| compound | space group | system | functional | volume [A^3/atom] | experiment |
|---|---|---|---|---|---|
| C8H7ClO2Ru | P-1 | - | PET-MAD-S 1.6+D3(BJ) (machine-learned potential) | 11.5 | - |
| magnesium cerium palladium phosphide (MgCePd2P2) | P-3m1 | - | N12 | 16.4 | - |
| Fe6Co2MnNi | I4mm | I4mm order with 57% unlike pairs | PET-OMat-S (machine-learned potential) | 11.4 | - |
| manganese mercury selenide (MnHg3Se4) | P-43m | +1% (111) biaxial strain | MACE-MPA-0 (machine-learned potential) | 30.0 | - |
| Ti3Ru3GeSi2 | P-62m | - | DFT-PBEsol | 14.3 | - |
| trippkeite CuAs2O4 | - | -0.75% (110) biaxial strain | rev-vdW-DF2 | 14.8 | unstrained CuAs2O4 (P42/mbc): volume = 14.65 Å³/atom (diffraction) |
| intermetallic MgPd5Al4 | P4/mmm | - | PET-OMAD-S (machine-learned potential) | 14.4 | - |
| rock-salt SnSe | Fm-3m | +0.75% biaxial strain in the (111) plane | WC | 26.4 | unstrained SnSe (Fm-3m): volume = 27.27 Å³/atom (diffraction) |
| Ti2CoCu | P4/mmm | - | MACE-MPA-0 (machine-learned potential) | 13.9 | - |
| MoSi2-type PdTi2 | - | - | DFT (r2SCAN) | 16.0 | volume = 16.00 Å³/atom (diffraction) |
| intermetallic Ti3V2Hf3 | Immm | - | DFT-PBEsol | 17.3 | - |
| AuCa2O2Cl | R-3m | - | rSCAN | 18.9 | - |